(100)-oriented beta-Ga₂O₃ surface, slab thickness = 17.9 Å by PBEsol+D3(BJ) → EA 4.9 eV; vs measured: electron affinity 4 eV (single crystal, (100) face, photoemission spectroscopy)
orthorhombic CrSBr (space group #59), freestanding sheet, 1L by HSE06 → EA 5.1 eV